Relaxed structures from a DFT study of interstitial N in Sb2S3 (Pnma)

They can include metastable forms and reference structures, such as a clean host or a free molecule. Learned potentials proposed many of the starting structures, and made any amorphous part.

A periodic cell (NS36Sb24, charge -3), relaxed in r2SCAN+rVV10 with forces of up to 0.20 eV/Å left:
61
Lattice="0 0 -11.2231 0 -11.4668 0 -11.522 0 0" pbc="T T T"
Sb -7.821 -10.368 -11.18
Sb -4.078 -10.193 -11.175
Sb -9.648 -7.234 -10.681
Sb -5.721 -6.581 -10.59
Sb -1.959 -6.944 -10.346
S -9.696 -1.572 -10.164
S -1.908 -1.549 -10.179
S -5.732 -1.428 -10.229
S -5.955 -9.095 -9.717
S -9.675 -9.34 -9.408
S -2.001 -9.22 -9.379
Sb -7.63 -2.65 -8.953
Sb -3.882 -2.655 -8.908
S -7.73 -6.292 -8.814
S -11.467 -6.367 -8.734
Sb -0.041 -2.683 -8.74
S -3.829 -6.245 -8.64
S -7.646 -0.512 -7.52
S -3.891 -0.545 -7.515
S -0.013 -0.525 -7.501
Sb -11.484 -8.333 -7.188
Sb -7.687 -8.219 -7.24
Sb -3.874 -8.311 -7.125
S -9.55 -3.39 -6.757
S -1.992 -3.416 -6.761
S -5.762 -3.443 -6.616
S -9.583 -7.184 -5.947
S -1.946 -7.23 -5.935
S -5.795 -7.114 -5.922
Sb -5.82 -1.154 -5.693
Sb -9.612 -1.135 -5.726
Sb -1.992 -1.126 -5.721
Sb -11.484 -4.569 -4.828
Sb -3.782 -4.47 -4.776
S -3.722 -10.15 -4.746
Sb -7.711 -4.502 -4.725
S -11.489 -10.064 -4.592
S -7.713 -9.939 -4.413
S -11.507 -2.189 -4.159
S -7.721 -2.173 -3.949
S -3.816 -2.171 -3.945
Sb -1.931 -9.053 -3.451
Sb -5.779 -8.775 -3.294
S -9.697 -5.07 -3.108
S -5.748 -5.089 -3.094
S -1.796 -5.062 -3.113
Sb -9.626 -8.975 -3.01
S -9.796 -11.146 -1.752
S -2.027 -11.041 -1.825
S -5.875 -10.788 -1.752
S -7.266 -7.444 -1.575
Sb -5.706 -3.124 -1.306
Sb -10.048 -2.893 -1.272
Sb -1.544 -2.945 -1.35
S -0.141 -8.175 -0.964
S -3.788 -7.978 -0.982
N -8.379 -8.565 -0.928
S -3.889 -4.387 -0.245
Sb -0.229 -10.509 -0.087
S -0.032 -4.521 -0.114
S -7.473 -4.293 -0.106

A periodic cell (NS36Sb24, charge -1), relaxed in r2SCAN+rVV10 with forces of up to 0.11 eV/Å left:
61
Lattice="0 0 -11.2231 0 -11.4668 0 -11.522 0 0" pbc="T T T"
Sb -7.679 -10.303 -11.153
Sb -3.829 -10.262 -11.185
Sb -9.575 -6.898 -10.487
Sb -5.75 -6.884 -10.472
Sb -1.853 -6.863 -10.455
S -5.755 -1.439 -10.16
S -9.613 -1.459 -10.099
S -1.885 -1.417 -10.111
S -5.708 -9.155 -9.466
S -1.904 -9.143 -9.465
S -9.59 -9.134 -9.41
Sb -3.834 -2.526 -8.923
Sb -11.499 -2.58 -8.842
Sb -7.674 -2.502 -8.808
S -7.653 -6.242 -8.691
S -3.837 -6.219 -8.717
S -11.519 -6.139 -8.723
S -7.647 -0.478 -7.367
S -3.853 -0.508 -7.36
Sb -0.003 -8.229 -7.254
S -0.019 -0.545 -7.312
Sb -7.638 -8.264 -7.206
Sb -3.842 -8.206 -7.173
S -9.585 -3.527 -6.591
S -1.924 -3.464 -6.601
S -5.767 -3.449 -6.605
S -9.588 -7.309 -5.877
S -5.756 -7.138 -5.893
S -1.955 -7.114 -5.928
Sb -5.853 -1.189 -5.624
Sb -2.029 -1.192 -5.617
Sb -9.803 -1.016 -5.459
S -0.536 -9.843 -5.082
Sb -11.436 -4.55 -4.936
Sb -7.692 -4.542 -4.905
Sb -3.803 -4.59 -4.771
N -10.654 -10.59 -4.591
S -7.486 -10.123 -4.555
S -3.901 -9.959 -4.46
S -11.512 -2.31 -3.863
S -7.622 -2.346 -3.783
S -3.841 -2.322 -3.802
Sb -9.54 -9.261 -3.465
Sb -2.029 -8.824 -3.257
Sb -5.775 -8.89 -3.201
S -5.714 -5.26 -3.061
S -9.59 -5.236 -3.123
S -1.893 -5.197 -3.075
S -1.841 -10.89 -1.806
S -9.525 -11.047 -1.659
S -5.763 -10.921 -1.68
Sb -9.57 -3.237 -1.588
Sb -5.753 -3.226 -1.617
Sb -1.905 -3.199 -1.56
S -11.477 -7.994 -0.956
S -3.844 -8.015 -0.979
S -7.7 -8.043 -0.944
S -11.493 -4.301 -0.293
S -7.661 -4.318 -0.307
S -3.781 -4.271 -0.258
Sb -0.002 -10.265 -0.001

A periodic cell (NS36Sb24, charge +1), relaxed in r2SCAN+rVV10 with forces of up to 0.20 eV/Å left:
61
Lattice="0 0 -11.2231 0 -11.4668 0 -11.522 0 0" pbc="T T T"
Sb -0.019 -10.318 -11.196
S -6.816 -4.157 -11.133
Sb -1.912 -6.97 -10.491
Sb -9.585 -6.93 -10.451
Sb -5.739 -7.023 -10.418
S -5.905 -1.795 -10.23
S -1.952 -1.501 -10.22
S -9.609 -1.506 -10.135
S -9.63 -9.217 -9.473
S -1.935 -9.213 -9.465
S -5.779 -9.25 -9.404
Sb -0.028 -2.591 -8.956
Sb -3.855 -2.688 -8.941
S -7.696 -6.291 -8.707
S -3.861 -6.275 -8.72
S -0.009 -6.274 -8.725
Sb -7.834 -2.629 -8.585
S -3.873 -0.605 -7.523
S -7.657 -0.503 -7.387
S -0.006 -0.55 -7.441
Sb -11.511 -8.271 -7.178
Sb -7.681 -8.296 -7.156
Sb -3.841 -8.29 -7.163
S -5.757 -3.458 -6.657
S -1.896 -3.493 -6.647
S -9.607 -3.41 -6.63
S -9.598 -7.186 -5.898
S -5.763 -7.189 -5.908
S -1.914 -7.176 -5.909
Sb -1.879 -1.171 -5.761
Sb -5.736 -1.172 -5.684
Sb -9.623 -1.167 -5.568
Sb -3.721 -4.584 -4.941
Sb -11.463 -4.582 -4.797
Sb -7.647 -4.562 -4.829
S -7.722 -10.061 -4.56
S -3.88 -10.07 -4.588
S -0.043 -10.071 -4.548
S -3.776 -2.313 -3.957
S -11.502 -2.249 -3.95
S -7.663 -2.261 -3.919
Sb -9.637 -8.968 -3.274
Sb -5.791 -8.984 -3.298
Sb -1.961 -8.982 -3.291
S -5.751 -5.182 -3.123
S -1.85 -5.166 -3.14
S -9.542 -5.206 -3.043
Sb -5.468 -3.047 -1.876
S -5.78 -11.001 -1.773
S -1.966 -10.993 -1.758
S -9.625 -10.993 -1.749
Sb -1.806 -3.108 -1.573
Sb -9.593 -3.231 -1.425
S -7.688 -8.082 -1.004
S -3.867 -8.095 -0.979
S -0.032 -8.073 -1.009
S -3.721 -4.252 -0.479
S -0.015 -4.332 -0.312
N -8.359 -4.3 -0.056
Sb -3.853 -10.367 -0.016
Sb -7.725 -10.339 -0.013

A periodic cell (NS72Sb48, charge +3), relaxed in r2SCAN+rVV10 with forces of up to 0.28 eV/Å left:
121
Lattice="0 11.4668 -11.2231 0 -11.4668 -11.2231 -11.522 0 -11.2231" pbc="T T T"
Sb -9.607 -1.145 -28.084
S -11.52 1.42 -27.053
S -7.683 1.446 -27.02
S -7.807 -2.272 -26.479
S -11.501 -2.214 -26.494
Sb -9.618 2.565 -25.804
S -9.659 -5.212 -25.588
S -9.48 6.223 -25.541
S -9.637 0.526 -24.265
S -5.83 0.521 -24.211
S -2.2 0.113 -24.102
Sb -9.665 -3.208 -24.026
Sb -5.832 -3.178 -24.035
S -7.724 3.458 -23.464
S -11.468 7.14 -22.816
S -7.56 7.151 -22.769
S -7.789 -4.3 -22.742
S -1.611 -1.284 -22.662
Sb -7.735 1.169 -22.549
Sb -11.371 -10.168 -22.301
Sb -3.987 1.164 -22.339
Sb -9.625 -6.874 -21.714
Sb -9.61 4.587 -21.718
Sb -5.785 4.565 -21.695
N -2.54 -1.426 -21.466
S -9.711 -1.454 -21.433
S -5.973 -1.435 -21.428
S -9.411 9.95 -21.365
S -9.607 -9.201 -20.76
S -9.655 2.341 -20.676
S -5.825 2.303 -20.683
S -1.921 2.255 -20.703
Sb -3.951 -2.498 -20.323
Sb -7.812 -2.596 -20.192
Sb -7.478 8.899 -20.206
S -7.756 -6.299 -19.956
S -3.84 -6.227 -19.956
S -3.846 5.191 -19.964
S -7.685 5.216 -19.949
Sb -11.25 8.876 -19.925
S -3.875 -0.488 -18.767
S -0.045 -0.426 -18.802
S -7.826 -0.547 -18.635
Sb -11.452 3.158 -18.577
S -7.503 10.939 -18.641
Sb -7.714 -8.298 -18.377
Sb -7.689 3.179 -18.44
Sb -3.855 3.172 -18.444
Sb -0.015 3.193 -18.427
S -9.633 8.129 -18.114
S -5.778 -3.419 -17.96
S -1.909 -3.408 -17.996
S -9.699 -3.478 -17.758
S -5.662 7.988 -17.782
S -5.785 -7.235 -17.208
S -1.917 -7.187 -17.214
S -9.62 4.247 -17.184
S -5.762 4.268 -17.156
S -1.927 4.271 -17.176
S -9.634 -7.171 -17.131
Sb -1.961 -1.105 -17.073
Sb -9.544 -1.171 -16.895
Sb -5.743 -1.19 -16.889
Sb -5.765 10.302 -16.93
Sb -3.881 -4.507 -16.263
Sb -0.078 -4.521 -16.161
Sb -7.668 -4.587 -16.101
Sb -3.847 6.849 -16.149
Sb -11.454 -4.667 -16.046
Sb -7.687 6.821 -16.005
S -7.726 1.432 -15.811
S -3.853 1.408 -15.839
S -3.793 -10.049 -15.728
S -3.836 -2.241 -15.274
S -7.626 -2.284 -15.173
Sb -1.935 -8.538 -15.05
S -3.751 8.996 -14.892
Sb -5.775 2.549 -14.614
Sb -1.936 2.503 -14.589
Sb -9.641 2.551 -14.552
Sb -5.745 -8.922 -14.51
S -1.915 -5.116 -14.459
S -5.696 -5.212 -14.425
S -1.938 5.947 -14.352
S -5.902 6.227 -14.328
S -5.73 0.505 -13.083
Sb -1.887 8.008 -13.109
S -9.577 0.515 -13.002
S -1.929 0.507 -13.025
Sb -5.713 -3.224 -12.86
Sb -9.564 -3.221 -12.773
Sb -1.925 -3.162 -12.811
S -0.037 -8.054 -12.255
S -7.649 3.435 -12.251
S -3.863 3.471 -12.261
S -3.847 -8.109 -12.214
S -0.019 3.467 -12.248
S -3.782 -4.341 -11.613
S -0.056 -4.328 -11.581
S -3.947 7.243 -11.577
Sb -7.636 1.114 -11.422
Sb -3.825 1.195 -11.302
Sb -0.014 1.188 -11.299
Sb -1.96 -6.954 -10.521
Sb -5.794 4.573 -10.49
Sb -1.929 4.587 -10.548
S -5.607 -1.429 -10.247
S -1.907 -1.447 -10.236
S -1.943 2.339 -9.517
S -5.732 2.337 -9.426
Sb -3.776 -2.572 -8.972
Sb -0.044 -2.572 -8.95
S -0.006 -6.272 -8.757
S -0.042 5.238 -8.732
S -3.765 -0.565 -7.393
S -0.067 -0.574 -7.374
Sb -3.955 3.131 -7.431
S -1.917 -3.54 -6.519
Sb -1.917 -1.219 -5.65
S -0.074 1.417 -4.513
S -0.109 -2.469 -3.635

A periodic cell (NS72Sb48, charge +3), relaxed in r2SCAN+rVV10 with forces of up to 0.19 eV/Å left:
121
Lattice="0 11.4668 -11.2231 0 -11.4668 -11.2231 -11.522 0 -11.2231" pbc="T T T"
Sb -11.275 3.12 -29.812
Sb -9.618 -1.156 -28.042
S -11.491 1.497 -26.951
S -7.599 1.453 -26.991
S -7.76 -2.266 -26.321
Sb -9.563 2.56 -25.725
S -9.548 6.253 -25.562
S -9.678 -5.197 -25.472
S -9.504 0.508 -24.203
S -5.717 0.534 -24.164
Sb -5.774 -3.19 -24.004
Sb -9.632 -3.157 -23.919
S -7.62 3.448 -23.358
S -11.487 -7.982 -23.332
S -7.709 7.182 -22.761
S -7.701 -4.289 -22.724
Sb -7.682 1.134 -22.489
Sb -11.48 1.127 -22.406
Sb -3.837 1.2 -22.38
Sb -9.542 -6.881 -21.654
Sb -5.73 4.583 -21.663
Sb -9.554 4.575 -21.615
S -9.643 -1.461 -21.374
S -5.775 -1.496 -21.378
S -1.94 -1.484 -21.395
S -9.607 9.982 -21.379
S -9.655 2.277 -20.718
S -1.9 2.319 -20.613
S -9.602 -9.103 -20.504
S -5.719 2.36 -20.544
Sb -7.682 8.921 -20.206
Sb -7.709 -2.55 -20.086
Sb -3.94 -2.563 -19.986
S -7.55 -6.265 -19.899
S -3.77 -6.278 -19.928
S -7.771 5.217 -19.905
S -3.835 5.254 -19.856
Sb -11.452 8.881 -19.944
S -11.506 -6.215 -19.842
S -7.721 -0.499 -18.595
S -3.836 -0.484 -18.626
S -0.042 -0.475 -18.627
S -7.664 10.93 -18.617
Sb -3.994 3.165 -18.497
Sb -7.764 3.171 -18.361
Sb -7.53 -8.312 -18.349
S -9.563 -3.425 -17.862
S -5.736 -3.375 -17.888
S -9.668 8.089 -17.903
S -1.928 -3.381 -17.834
S -5.841 8.045 -17.838
S -9.471 -7.243 -17.168
S -5.853 4.279 -17.153
S -1.938 4.4 -17.15
S -5.651 -7.151 -17.095
S -1.906 -7.161 -17.075
S -9.671 4.3 -17.098
Sb -5.807 10.385 -16.882
Sb -9.648 -1.175 -16.848
Sb -5.815 -1.13 -16.843
Sb -1.942 -1.124 -16.826
Sb -4.109 7.112 -16.313
Sb -11.427 -4.638 -16.096
Sb -7.671 -4.543 -16.062
Sb -0.053 -4.515 -16.06
Sb -3.857 -4.529 -16.013
Sb -7.812 6.868 -15.915
S -7.722 1.455 -15.786
S -3.804 -10.035 -15.724
S -3.845 1.516 -15.713
S -7.659 -2.269 -15.105
S -3.85 -2.248 -15.07
S -0.017 -2.241 -15.094
S -2.328 4.945 -15.136
S -3.872 9.182 -15.071
N -1.363 5.982 -14.611
Sb -5.72 -8.911 -14.478
Sb -1.913 -8.88 -14.524
Sb -9.624 2.545 -14.524
Sb -5.771 2.565 -14.505
S -5.756 -5.201 -14.302
S -1.933 -5.194 -14.308
S -5.871 6.276 -14.344
Sb -1.867 2.313 -14.24
S -9.627 0.525 -12.975
S -5.836 0.516 -12.988
S -1.913 -10.885 -12.911
S -1.914 0.292 -12.913
Sb -9.646 -3.185 -12.783
Sb -5.77 -3.167 -12.784
Sb -1.94 -3.192 -12.745
S -0.044 3.322 -12.351
S -3.783 3.325 -12.302
Sb -1.921 8.589 -12.331
S -3.839 -7.984 -12.112
S -7.732 3.455 -12.118
S -3.792 7.086 -11.678
S -0.049 7.132 -11.58
S -3.861 -4.289 -11.512
S -0.024 -4.306 -11.485
Sb -7.66 1.114 -11.312
Sb -0.024 -10.281 -11.209
Sb -3.845 1.142 -11.138
Sb -1.911 4.527 -10.455
Sb -1.872 -6.878 -10.383
Sb -5.747 4.562 -10.403
S -5.762 -1.427 -10.206
S -1.932 -1.457 -10.141
S -1.907 2.224 -9.524
S -5.69 2.27 -9.487
Sb -0.013 -2.565 -8.866
Sb -3.853 -2.531 -8.908
S -0.039 5.188 -8.697
S -3.867 -0.519 -7.358
S -0.038 -0.55 -7.348
Sb -3.79 3.188 -7.128
Sb -0.02 3.186 -7.133
S -1.991 -3.476 -6.601
Sb -1.945 -1.224 -5.562
S -0.028 1.425 -4.519
S -0.038 -2.389 -3.882

A periodic cell (NS36Sb24, charge +5), relaxed in r2SCAN+rVV10 with forces of up to 0.48 eV/Å left:
61
Lattice="0 0 -11.2231 0 -11.4668 0 -11.522 0 0" pbc="T T T"
Sb -3.716 -10.261 -11.22
Sb -5.821 -6.949 -10.581
Sb -9.4 -6.945 -10.517
S -5.842 -1.403 -10.155
S -9.636 -1.466 -10.121
S -1.961 -1.338 -10.092
S -1.892 -8.862 -9.862
S -5.625 -9.16 -9.551
S -9.631 -9.158 -9.527
S -0.74 -5.26 -8.948
Sb -7.709 -2.6 -8.905
Sb -3.899 -2.445 -8.88
S -7.594 -6.304 -8.782
Sb -0.052 -2.368 -8.789
N -2.152 -5.621 -8.585
S -3.661 -5.799 -8.333
Sb -7.626 -8.432 -7.323
S -7.695 -0.658 -7.278
S -3.914 -0.554 -7.229
S -0.016 -0.517 -7.189
Sb -11.477 -8.763 -6.835
Sb -3.72 -8.713 -6.833
S -9.655 -3.572 -6.552
S -5.759 -3.59 -6.47
S -1.943 -3.424 -6.502
S -9.615 -7.27 -6.136
S -5.625 -7.272 -6.11
S -1.794 -7.338 -5.896
Sb -5.812 -1.284 -5.572
Sb -9.575 -1.334 -5.497
Sb -1.956 -1.264 -5.403
Sb -7.679 -4.701 -4.767
Sb -11.505 -4.628 -4.794
Sb -3.896 -4.632 -4.772
S -7.661 -10.11 -4.747
S -11.395 -10.097 -4.597
S -3.905 -10.077 -4.61
S -0.025 -2.387 -3.755
S -7.745 -2.454 -3.741
S -3.82 -2.404 -3.703
Sb -9.442 -8.951 -3.412
Sb -5.852 -8.942 -3.428
Sb -1.874 -8.974 -3.272
S -9.631 -5.329 -3.034
S -5.764 -5.303 -3.028
S -1.913 -5.342 -2.911
S -1.872 -11.007 -1.846
S -9.502 -10.877 -1.79
S -5.791 -10.874 -1.81
Sb -9.562 -3.303 -1.567
Sb -5.745 -3.248 -1.529
Sb -1.932 -3.231 -1.532
S -11.438 -8.062 -1.321
S -3.873 -8.097 -1.339
S -7.653 -7.894 -0.934
Sb -1.91 -6.865 -0.309
S -7.664 -4.369 -0.235
S -11.521 -4.349 -0.18
S -3.83 -4.275 -0.19
Sb -7.616 -10.347 -0.044
Sb -0.031 -10.246 -0.017

A periodic cell (NS36Sb24, charge +4, atomic moments summing to 0.6 μB), relaxed in r2SCAN+rVV10 with forces of up to 0.21 eV/Å left:
61
Lattice="0 0 -11.2231 0 -11.4668 0 -11.522 0 0" pbc="T T T"
N -7.674 -0.662 -10.745
Sb -1.883 -6.975 -10.6
Sb -9.568 -6.903 -10.551
Sb -5.727 -6.903 -10.547
S -6.213 -1.316 -10.282
S -9.139 -1.222 -10.213
S -1.963 -1.561 -10.074
S -9.423 -9.281 -9.708
S -5.895 -9.29 -9.708
S -1.906 -9.224 -9.543
S -11.452 -6.347 -8.806
S -7.655 -6.275 -8.772
S -3.869 -6.337 -8.804
Sb -3.774 -2.592 -8.633
Sb -0.168 -2.635 -8.626
Sb -7.699 -2.848 -8.428
S -11.475 -0.513 -7.405
S -3.956 -0.484 -7.379
S -7.693 -0.614 -7.325
Sb -11.478 -8.315 -7.226
Sb -7.647 -8.268 -7.177
Sb -3.817 -8.308 -7.241
S -1.974 -3.374 -6.959
S -9.6 -3.463 -6.628
S -5.808 -3.457 -6.617
S -1.885 -7.241 -6.024
S -9.578 -7.18 -5.939
S -5.711 -7.187 -5.934
Sb -9.653 -1.168 -5.577
Sb -5.816 -1.157 -5.561
Sb -1.984 -1.093 -5.597
Sb -7.689 -4.612 -4.821
S -7.685 -10.011 -4.655
S -11.515 -10.105 -4.608
S -3.834 -10.099 -4.596
Sb -3.818 -4.719 -4.599
Sb -0.048 -4.711 -4.616
S -3.768 -2.325 -3.991
S -0.119 -2.322 -4.001
S -7.711 -2.346 -3.853
Sb -9.61 -8.911 -3.422
Sb -5.759 -8.908 -3.411
Sb -1.915 -9.007 -3.315
S -9.662 -5.228 -3.059
S -5.734 -5.231 -3.049
S -1.929 -5.244 -2.93
S -1.897 -11.026 -1.812
S -9.512 -10.937 -1.798
S -5.821 -10.945 -1.807
Sb -9.619 -3.132 -1.579
Sb -5.791 -3.127 -1.551
S -7.658 -7.815 -1.293
Sb -1.933 -3.085 -1.312
S -3.813 -8.077 -1.061
S -11.512 -8.073 -1.049
S -7.712 -4.253 -0.389
Sb -7.66 -10.032 -0.314
S -11.478 -4.24 -0.262
S -3.902 -4.246 -0.254
Sb -3.803 -10.335 -0.054
Sb -0.003 -10.337 -0.053

A periodic cell (NS36Sb24, charge +4, atomic moments summing to 0.7 μB), relaxed in r2SCAN+rVV10 with forces of up to 0.27 eV/Å left:
61
Lattice="0 0 -11.2231 0 -11.4668 0 -11.522 0 0" pbc="T T T"
Sb -7.738 -10.271 -11.222
Sb -3.915 -10.269 -11.196
Sb -0.053 -10.252 -11.197
Sb -5.89 -6.923 -10.514
Sb -1.893 -6.917 -10.43
Sb -9.644 -6.827 -10.356
S -5.788 -1.422 -10.237
S -1.885 -1.448 -10.151
S -9.566 -1.381 -10.149
S -5.773 -9.111 -9.38
S -1.975 -9.137 -9.365
S -9.65 -9.074 -9.299
Sb -7.652 -2.616 -9.088
Sb -3.892 -2.56 -8.985
Sb -11.408 -2.608 -8.915
S -7.689 -6.165 -8.667
S -0.059 -6.174 -8.639
S -3.846 -6.175 -8.488
S -3.802 -0.538 -7.478
S -7.622 -0.621 -7.366
S -0.012 -0.549 -7.411
Sb -3.855 -8.392 -7.227
Sb 0.001 -8.251 -7.223
Sb -7.716 -8.222 -7.244
S -1.881 -3.507 -6.824
S -5.697 -3.511 -6.707
S -9.57 -3.491 -6.632
Sb -3.794 -5.135 -6.028
S -9.63 -7.193 -5.883
S -1.989 -7.254 -5.791
S -5.732 -7.248 -5.848
Sb -5.737 -1.183 -5.773
Sb -1.833 -1.215 -5.784
Sb -9.514 -1.226 -5.544
Sb -11.249 -4.529 -5.009
Sb -7.525 -4.689 -4.702
S -0.071 -10.09 -4.552
S -7.753 -10.061 -4.539
S -3.896 -10.145 -4.458
N -3.054 -3.981 -4.051
S -11.504 -2.292 -3.969
S -7.622 -2.322 -3.912
S -3.596 -2.46 -3.757
Sb -9.669 -8.933 -3.39
Sb -5.806 -8.963 -3.254
Sb -1.987 -8.974 -3.279
S -5.73 -5.316 -3.096
S -9.567 -5.193 -3.119
S -2.041 -4.825 -3.092
S -5.849 -10.958 -1.688
S -9.648 -10.872 -1.689
S -1.921 -10.948 -1.677
Sb -5.69 -3.292 -1.689
Sb -9.583 -3.126 -1.642
Sb -1.847 -2.838 -1.219
S -3.89 -8.029 -0.98
S -7.708 -7.943 -0.9
S -0.058 -7.932 -0.863
S -3.726 -4.287 -0.379
S -11.49 -4.255 -0.343
S -7.659 -4.219 -0.34

A periodic cell (NS36Sb24, charge +5), relaxed in HSE06:
61
Lattice="0 0 -11.2231 0 -11.4668 0 -11.522 0 0" pbc="T T T"
Sb -11.448 -10.267 -11.175
Sb -7.671 -10.271 -11.18
Sb -3.795 -10.33 -11.15
Sb -5.784 -7.057 -10.559
Sb -1.819 -7.067 -10.557
Sb -9.559 -6.808 -10.315
S -9.592 -1.463 -10.275
S -5.645 -1.606 -10.101
S -2.014 -1.64 -10.108
N -3.825 -4.468 -9.658
S -9.556 -9.122 -9.499
S -5.683 -9.184 -9.434
S -1.905 -9.191 -9.43
Sb -7.632 -2.626 -8.994
Sb -0.022 -2.631 -8.984
S -11.467 -6.24 -8.73
S -7.643 -6.25 -8.736
S -3.829 -5.747 -8.681
Sb -3.834 -2.438 -8.623
S -11.427 -0.586 -7.467
S -7.742 -0.583 -7.468
S -3.829 -0.354 -7.349
Sb -7.581 -8.26 -7.219
Sb -11.485 -8.239 -7.205
S -5.59 -3.355 -6.914
S -2.068 -3.336 -6.936
Sb -3.759 -8.657 -6.654
S -9.586 -3.499 -6.412
S -5.613 -7.164 -6.021
S -1.913 -7.155 -5.976
S -9.522 -7.186 -5.934
Sb -9.586 -1.081 -5.836
Sb -5.73 -1.185 -5.707
Sb -1.944 -1.17 -5.71
Sb -7.807 -4.667 -4.801
Sb -3.821 -4.652 -4.77
Sb -11.386 -4.681 -4.747
S -11.484 -9.997 -4.556
S -3.808 -10.055 -4.497
S -7.659 -10.003 -4.547
S -3.822 -2.277 -4.047
S -7.492 -2.394 -3.829
S -0.151 -2.389 -3.831
Sb -9.571 -8.877 -3.423
Sb -5.813 -8.973 -3.159
Sb -1.801 -8.971 -3.165
S -9.572 -5.151 -3.093
S -5.623 -5.243 -3.045
S -1.989 -5.228 -3.031
Sb -5.899 -3.063 -1.925
Sb -1.709 -3.041 -1.908
S -5.726 -10.962 -1.714
S -1.869 -10.96 -1.711
S -9.556 -10.771 -1.703
Sb -9.556 -2.875 -1.39
S -0.053 -7.983 -0.952
S -3.795 -8.087 -0.947
S -7.55 -7.987 -0.949
S -7.658 -4.15 -0.465
S -11.46 -4.137 -0.473
S -3.816 -4.624 -0.045

A periodic cell (NS36Sb24, charge +4, net moment 1 μB), relaxed in HSE06:
61
Lattice="0 0 -11.2231 0 -11.4668 0 -11.522 0 0" pbc="T T T"
Sb -11.468 -10.281 -11.208
Sb -7.671 -10.273 -11.184
Sb -3.817 -10.288 -11.13
Sb -5.808 -6.992 -10.636
Sb -1.796 -7.031 -10.62
Sb -9.562 -6.829 -10.284
S -9.605 -1.483 -10.261
S -5.627 -1.658 -10.187
S -1.943 -1.577 -10.104
N -3.628 -4.326 -9.722
S -9.564 -9.139 -9.479
S -5.652 -9.1 -9.473
S -1.906 -9.146 -9.455
Sb -7.575 -2.638 -8.942
Sb -0.012 -2.633 -8.876
S -3.718 -5.702 -8.838
S -7.628 -6.26 -8.725
S -11.467 -6.249 -8.699
Sb -3.834 -2.405 -8.652
S -7.723 -0.596 -7.498
S -11.386 -0.591 -7.416
S -3.925 -0.313 -7.423
Sb -11.489 -8.262 -7.215
Sb -7.572 -8.28 -7.212
S -5.58 -3.36 -6.995
S -2.081 -3.297 -6.971
Sb -3.765 -8.662 -6.638
S -9.511 -3.543 -6.522
S -5.617 -7.176 -5.995
S -9.507 -7.237 -5.936
S -1.905 -7.186 -5.949
Sb -9.584 -1.174 -5.773
Sb -5.719 -1.169 -5.805
Sb -1.875 -1.224 -5.593
Sb -7.947 -4.684 -4.832
Sb -0.039 -4.629 -4.744
S -11.477 -10.041 -4.553
S -7.65 -10.046 -4.552
Sb -3.8 -4.66 -4.649
S -3.828 -10.055 -4.489
S -3.819 -2.28 -4.023
S -0.129 -2.283 -4.033
S -7.542 -2.445 -3.849
Sb -9.564 -8.922 -3.415
Sb -5.818 -8.976 -3.184
Sb -1.786 -8.975 -3.163
S -9.744 -5.133 -3.149
S -5.568 -5.27 -2.977
S -1.929 -5.165 -2.976
Sb -5.966 -3.084 -1.932
S -1.882 -10.96 -1.71
S -5.721 -10.946 -1.702
S -9.537 -10.827 -1.701
Sb -1.842 -3.106 -1.404
Sb -9.644 -2.846 -1.285
S -3.787 -8.067 -0.98
S -7.595 -8.009 -0.972
S -0.007 -8.031 -1.017
S -7.738 -4.185 -0.515
S -11.458 -4.258 -0.323
S -3.686 -4.448 -0.181

A periodic cell (NS36Sb24, charge +3), relaxed in HSE06 with forces of up to 0.15 eV/Å left:
61
Lattice="0 0 -11.2231 0 -11.4668 0 -11.522 0 0" pbc="T T T"
Sb -0.01 -10.305 -11.201
Sb -3.859 -10.229 -11.096
Sb -1.807 -7.038 -10.608
Sb -5.753 -6.797 -10.504
Sb -9.565 -6.862 -10.293
S -9.604 -1.517 -10.291
S -5.653 -1.678 -10.203
S -1.94 -1.585 -10.116
N -3.414 -4.36 -9.732
S -9.518 -9.156 -9.481
S -5.675 -8.997 -9.482
S -1.903 -9.155 -9.438
Sb -7.604 -2.629 -8.975
S -3.876 -5.815 -8.933
Sb -0.009 -2.649 -8.921
S -11.433 -6.261 -8.704
S -7.631 -6.228 -8.688
Sb -3.83 -2.508 -8.665
S -7.713 -0.587 -7.517
S -3.92 -0.376 -7.451
S -11.381 -0.607 -7.447
Sb -11.447 -8.257 -7.175
Sb -7.546 -8.255 -7.18
S -5.61 -3.387 -6.944
S -2.058 -3.321 -6.947
Sb -3.729 -8.647 -6.623
S -9.499 -3.529 -6.515
S -5.586 -7.163 -5.976
S -9.499 -7.204 -5.917
S -1.855 -7.176 -5.933
Sb -9.591 -1.157 -5.785
Sb -5.721 -1.167 -5.831
Sb -1.889 -1.216 -5.617
Sb -7.918 -4.621 -4.821
Sb -3.809 -4.621 -4.661
Sb -0.037 -4.607 -4.739
S -11.505 -10.093 -4.584
S -3.766 -10.05 -4.516
S -7.672 -9.995 -4.506
S -0.115 -2.264 -4.034
S -3.809 -2.246 -4.018
S -7.551 -2.405 -3.803
Sb -9.609 -8.967 -3.339
Sb -1.812 -9.012 -3.221
Sb -5.902 -8.914 -3.06
S -9.728 -5.124 -3.134
S -5.553 -5.239 -2.975
S -1.921 -5.15 -2.998
Sb -5.94 -3.073 -1.866
S -5.693 -10.953 -1.712
S -1.907 -10.958 -1.687
S -9.615 -10.917 -1.715
Sb -1.843 -3.105 -1.408
Sb -9.643 -2.932 -1.382
S -7.643 -8.101 -1.147
S -11.517 -8.043 -0.962
S -3.788 -8.032 -0.965
S -7.724 -4.215 -0.522
S -11.47 -4.286 -0.337
S -3.692 -4.392 -0.178
Sb -7.716 -10.273 -0.023
